Calculated properties

Experiment gives CoSnF6 (R-3) a volume of 13.65 Å³/atom (diffraction).
Q: What does DFT (r2SCAN) give for CoSnF6 (I4/m) (no spin)?
A: The volume per atom is 14.5 Å3/atom.

Q: What does DFT (r2SCAN) give for YZrTiNi9 (R3m) (-2% biaxial strain in the (0001) plane)?
A: The volume per atom is 12.7 Å3/atom.